First-principles data

revTPSS predicts that yavapaiite-type MoBaP₂O₈ has a magnetic moment of 0.17 μB per atom.

GGA-PBE predicts that CuPtCo (P3m1) (+0.8% biaxial strain parallel to (0001)) has a magnetic moment of 0.64 μB per atom.

PBE+U gives Cr₂Ti₂Bi₂O₁₁ (C2/m) a magnetic moment of 0.23 μB per atom.

r²SCAN gives Tl6Ti2VF18 (P-3m1) a magnetic moment of 0.04 μB per atom.

rev-vdW-DF2 predicts that ReMoS₄ (P-6m2) has a magnetic moment of 0.06 μB per atom.

PW91 gives GaAuMn₆C₂ (P4/mmm) (+1% biaxial strain parallel to (100)) a magnetic moment of 1.50 μB per atom.

GGA-PBEsol gives hexagonal Gd₂O₃ (P-3m1) ((0001) in-plane biaxial strain of +2%, no out-of-plane cell relaxation) a magnetic moment of 2.80 μB per atom.

LDA predicts that Mn4Ni3Pd (Im-3m) (at 4 GPa) has a magnetic moment of 0.00 μB per atom.

GGA-PBE gives Mn3Co3S8 (R-3m) a magnetic moment of 0.43 μB per atom.

PBE+U gives NiCuLiF₄ (Imma) a magnetic moment of 0.29 μB per atom.

r²SCAN predicts that V₃MoSe₈ (C2/m) has a magnetic moment of 0.42 μB per atom.

GGA-PBE predicts that cubic CaVO3 (Pm-3m) (at 12 GPa) (remark: doubtful) has a magnetic moment of 0.07 μB per atom.

r²SCAN gives NiLiNaF₄ (P4₁22) a magnetic moment of 0.29 μB per atom.

GGA-PBEsol predicts that Fe₂LaBaO₆ (R32) has a magnetic moment of 0.66 μB per atom.

LDA predicts that NiBrI (R3m) (-1% biaxial strain parallel to (0001)) has a magnetic moment of 0.00 μB per atom.

GGA-PBE gives Ni₂FeW₃B (Fd-3m) a magnetic moment of 0.20 μB per atom.

optB88-vdW predicts that Mn2Fe3 (Fmmm) (-2.4% biaxial strain in the (001) plane) has a magnetic moment of 1.49 μB per atom.

GGA-PBE predicts that BiTi₈O₇ (Cmmm) (-1.2% biaxial strain parallel to (001)) has a magnetic moment of 0.03 μB per atom.

PBE+U gives MnCoBa₂O₅ (Ima2) a magnetic moment of 0.00 μB per atom.

GGA-PBEsol gives rocksalt FeO (+3.38% shear deformation between [110] and [001]) a magnetic moment of 1.99 μB per atom.

GGA-PBEsol gives Ni₂CoFe (Pmm2) a magnetic moment of 1.38 μB per atom.

r²SCAN predicts that TaFeO₄ (Cmmm) (remark: not the ground state) has a magnetic moment of 0.83 μB per atom.

GGA-PBEsol predicts that BiFe₂AsO₆ (R3) (+3% biaxial strain parallel to (0001)) has a magnetic moment of 0.60 μB per atom.

GGA-PBE predicts that an isolated sheet of NiPS₃ (remark: not the ground state) has a magnetic moment of 0.39 μB per atom.

GGA-PBEsol predicts that Ni₆PtFe (P4/mmm) (uniaxial strain ∥ [100]: +3%) has a magnetic moment of 0.84 μB per atom.

r²SCAN gives Mn₂SbNbO₆ (Cmcm) a magnetic moment of 0.00 μB per atom.

GGA-PBEsol predicts that CrNbHfN₃ (P3m1) (uniaxial strain ∥ [0001]: +2%) has a magnetic moment of 0.38 μB per atom.

In the lab, unstrained Fe2MnSi (Fm-3m) shows a saturation moment per atom of 0.625 μB (isothermal magnetization at 100 K). GGA-PBE predicts that Fe₂MnSi (Fm-3m) (uniaxial [111] strain of +2%, laterally clamped) has a magnetic moment of 0.75 μB per atom.

GGA-PBEsol predicts that PtFeSr (Imma) (uniaxial [100] strain of +2.4%, laterally clamped) has a magnetic moment of 0.89 μB per atom.

PBE+U predicts that MnZnTe₂ (Cm) has a magnetic moment of 0.00 μB per atom.

Experimentally, unstrained Mn2Y2O7 (Fd-3m) has a saturation moment per atom of 0.4818 μB (powder, 5 K, magnetization versus field). GGA-PBEsol predicts that pyrochlore Mn₂Y₂O₇ (uniaxial strain ∥ [001]: -0.75%) has a magnetic moment of 0.55 μB per atom.

LDA gives VWMo2S8 (P-6m2) a magnetic moment of 0.00 μB per atom.